crystal & space group & system & experimental value & theory & remark & result \\
\hline
Bi2OSe2 & - & neutral Se vacancy defect (4-fold site) in a sheet, 20-atom simulation cell & - & PW91 & - & computed widest DOS gap near the Fermi level EF 0.492 eV; computed energy gap between occupied and unoccupied states 0.492 eV \\
MoSeS & P-3m1 & neutral Mo vacancy (next to 6 Se), 36-atom cell & - & r²SCAN+D3(BJ) & doubtful: the moment doesn't fit the electron count, so bands are partly filled on this k-mesh & total magnetization of the cell 0.760 μB; maximum atom-resolved spin moment 0.092 μB \\
GeSi2N4 & Pm & - & - & r²SCAN+D3(BJ)-ATM & doubtful: it includes the strain energy of another functional's geometry & E_f -0.94 eV per atom \\
Ru2TaNbO8 & Immm & - & - & MACE-MPA-0 (machine-learned potential) & - & E_f -1.98 eV per atom \\
Ag9Au5 & P3m1 & Hg atom occupying an Au lattice site (site 4 of 5), 6.67% Hg-doped & - & PBEsol & doubtful & D(E) averaged from about 0.4 eV below to about 0.4 eV above EF 0.270 states/eV per atom \\
Sc2In2AlN5 & C2/m & (100) surface, 18.3 Å film & - & r2SCAN & - & average nearest-neighbor distance 2.149 Å; height difference between the highest and lowest nuclei in the film 17.39 Å; separation of the closest pair of atoms 1.877 Å \\
Sb2Te3 & R-3m & nanosheet, 1 layer thick & - & PBE+D3(BJ) & - & electron affinity 4.13 eV \\
InAlO3 & Imma & - & - & SevenNet-l3i5+D3(BJ) (machine-learned potential) & - & E_f -2.30 eV per atom \\
FeNiB & Ima2 & - & - & PBEsol & - & D(E) averaged from about 0.2 eV below to about 0.2 eV above EF 0.792 states/eV per atom; spin polarization near the Fermi level -33.90 %; maximum atom-resolved spin moment 1.814 μB \\
IrCuAl2 & Cmme & neutral Cu-on-Ir antisite defect, 32-atom simulation cell & - & r²SCAN+SOC & - & D(E) averaged from about 0.4 eV below to about 0.4 eV above EF 0.185 states/eV per atom \\
NiAl & R-3m & (10-10) surface, 5.5 Å film & - & PBE & - & surface energy per unit area 1.63 J m-2 \\
high tridymite (SiO2) & - & - & SiO2 (amorphous, vitreous): formation enthalpy = -903.49 kJ/mol (298 K) & SevenNet-0 (machine-learned potential) & - & E_f -2.83 eV per atom \\
Li2BiAsO6 & R3 & - & - & MACE-MPA-0 (machine-learned potential) & doubtful: the cell and its end members may not have kept one structure & E_mix (ref. LiAsO3 and LiBiO3, both R-3) 12.62 meV/atom \\
Cd3HgZn2S6 & Cm & Mg atom occupying a Cd lattice site (site 2 of 3), 1-in-9 replacement & - & r2SCAN & - & cell parameter a 14.97 Å; cell parameter along the b axis 4.018 Å; unit-cell parameter c 9.658 Å; mean dopant-site bond length (CN = 4) 2.432 Å; volumetric strain based on volume per atom -0.679 % \\
In3AlGaP5 & Cm & (010) slab, 4.0-Å-thick slab & - & AM05 & doubtful: it includes the strain energy of another functional's geometry & surface energy per unit area 0.58 J m-2 \\
NiSi2 & Fm-3m & (111) slab, 15.6-Å-thick slab & - & r2SCAN & - & surface energy per unit area 1.13 J m-2 \\
ZrTi2C3 & P-3m1 & - & - & LDA & - & D(E) averaged from about 0.4 eV below to about 0.4 eV above EF 0.167 states/eV per atom \\
rhombohedral GeTe & - & (11-20) slab, 4.2-Å-thick slab & - & r2SCAN & doubtful: it includes the strain energy of another functional's geometry & surface energy per unit area 0.22 J m-2 \\
SnGe2O6 & C2 & - & - & rigid-ion Morse (force field) & - & bulk modulus K 10 GPa \\
W2MoS3Se3 & Cm & - & - & PBE+D3(BJ) & - & E_f -0.79 eV per atom \\
rhombohedral Bi2Se3 & R-3m & nanosheet, 1 layer thick & Bi2Se3 (tetradymite-type, 6 quintuple layers, R-3m): optical gap = 0.5 eV (few layers, film, 6 layers, optical absorption) & PBE+D3(BJ) & - & computed Eg^dir 1.306 eV \\
BaGa2As2 & P21/c & (010) slab, 4.9-Å-thick slab & - & HSE06@PBE & - & computed Eg^dir 1.022 eV \\
CaPtGa & Pnma & (010) slab, 8.8-Å-thick slab & - & r²SCAN+SOC & doubtful: it includes the strain energy of another functional's geometry & surface energy per unit area 1.08 J m-2 \\
VTaC2 & P-6 & - & - & PET-OMAD-S (machine-learned potential) & - & mean atomic volume 10.6 Å³/atom \\
WMoSeTe3 & P3m1 & Bi atom occupying a Mo lattice site, 1-in-4 replacement & - & RPBE & doubtful: the moment doesn't fit the electron count, so bands are partly filled on this k-mesh & total magnetization of the cell 1.125 μB; maximum atom-resolved spin moment 0.133 μB \\
PbSnSTe & R3m & - & - & r²SCAN+rVV10 & - & computed widest DOS gap near the Fermi level EF 0.392 eV; computed energy gap between occupied and unoccupied states 0.392 eV \\
Al2In2Sb3As & Cmm2 & - & - & r²SCANh & doubtful: it includes the strain energy of another functional's geometry & E_mix (ref. In4Sb3As and Al4Sb3As, both P-43m) 6.887 meV/atom \\
InGa2AlS6 & R3 & - & - & LDA & - & cell parameter a 6.170 Å; unit-cell parameter c 16.64 Å \\
γ-CuTi-type TiAg & - & - & - & PBE & - & D(E) averaged from about 0.2 eV below to about 0.2 eV above EF 0.478 states/eV per atom \\
face-centered cubic Cu & - & (311) slab, 8.5-Å-thick slab & - & LDA & - & D(E) averaged from about 0.2 eV below to about 0.2 eV above EF 0.282 states/eV per atom \\
Mo3WS8 & Imm2 & neutral S vacancy defect (site 4 of 4), 24-atom cell, μi = μi(pure element) & - & PET-OMAD-S+D3(BJ) (machine-learned potential) & - & formation energy E_f 3.65 eV \\
Si-I & - & neutral vacancy, 32-atom cell, μi = μi(pure element) & Si (Fd-3m): vacancy formation energy = 3.6 eV (EPR) & PBEsol & - & formation energy E_f 3.71 eV \\